Simulation summary

Q: What does DFT-r2SCAN give for CN2Ta2W in Pm, no. 6 (under uniaxial strain of +1.2% in the [001] direction)?
A: The longest W bond length in the first coordination shell is 2.160 Å and the mean transverse strain ε_trans is -0.317 %.

Q: What does DFT-PBE give for a sheet of Sc2Te3?
A: The ionization potential (IP) is 5.32 eV.

Q: What does r2SCAN+rVV10 give for a sheet of Mo2ReS3Se3 (-0.75% equibiaxial in-plane strain) (remark: doubtful: the average over energy may be far from the value at the Fermi level itself, and can even change the other way)?
A: The electronic density of states near the Fermi level (within about 0.2 eV) is 0.572 states/eV per atom.

Task: estimate the TPSS result for Co3Fe in Pmm2, no. 25 (-1% (001) biaxial strain).
Answer: electronic density of states near the Fermi level (within about 0.2 eV) 1.034 states/eV per atom, average band velocity magnitude at EF 2.372 10⁵ m/s, spin polarization near the Fermi level -61.76 % and maximum spin magnetic moment on a single atom 2.408 Bohr magnetons

Task: estimate the DFT-PBEsol result for H2CdGeO4 in Pm (-3% biaxial strain in the (001) plane, other dimensions held).
Answer: avg. NN distance rNN 1.397 Å, distance from hydrogen to the closest atom in its first coordination shell 1.133 Å and longest H bond length in the first coordination shell 1.187 Å

Task: estimate the DFT-PBEsol result for AsB3NP in P3m1, no. 156.
Answer: G_VRH 91.89 GPa, isotropic Young's modulus in the Voigt–Reuss–Hill (VRH) scheme 235.7 GPa, C11 276.8 GPa, C12 169.1 GPa, C13 65.71 GPa and C33 479.1 GPa

Task: estimate the WC result for Ca2O6ScV in I4/m, no. 87.
Answer: computed minimum vertical band gap 1.654 eV

Task: estimate the PET-OMat-S (machine-learned potential) result for EuO2Sr in P2/m, no. 10 (+3.6% [001] uniaxial strain, lateral dimensions fixed).
Answer: strain energy 10.57 meV atom⁻¹ and stress along the uniaxial loading direction (positive for tension) 5.315 GPa

Task: estimate the DFT-PBEsol result for BiFeO3 in R3m (at 12 GPa).
Answer: volume 10.6 Å³/atom
Experiment gives BiFeO3 (R3c) at ambient pressure a volume of 12.47 Å³/atom (295 K, diffraction).

Task: estimate the PBE+D3(BJ) result for SSbScTe2 in R3m, no. 160.
Answer: electron effective mass 0.97 m_0

Q: What does SevenNet-l3i5 (machine-learned potential) give for SeTeZn2 in R3m, no. 160?
A: The volume is 26.6 Å³/atom.

Task: estimate the DFT-PBEsol result for a sheet of SeTeW (-2.4% equibiaxial in-plane strain).
Answer: computed E_gap 1.27 eV

Task: estimate the DFT (LDA) result for Al2Ni in P-3m1, no. 164 (+1.5% (0001) biaxial strain).
Answer: electronic density of states near the Fermi level (within about 0.2 eV) 0.428 states/eV per atom

Q: What does DFT-PBE give for CHfNV in P4/mmm, no. 123 (-2% (001) biaxial strain) (remark: doubtful)?
A: The net magnetic moment μ is 0.05 Bohr magnetons per atom.

Task: estimate the PBE+D3(BJ) result for ReSTe in P-6m2 (at 4 GPa).
Answer: volume 18.8 Å³/atom
Measurements on ReSTe (F-43m) at ambient pressure find a volume of 21.19 Å³/atom (diffraction).

Q: What does DFT-PBEsol give for Ta2O5 (ditantalum pentoxide) in Pmmn, no. 59 (+2.25% [010] uniaxial strain, lateral dimensions fixed)?
A: The avg. NN distance rNN is 1.950 Å, the distance from tantalum to the closest atom in its first coordination shell is 1.928 Å and the longest Ta bond length in the first coordination shell is 2.246 Å.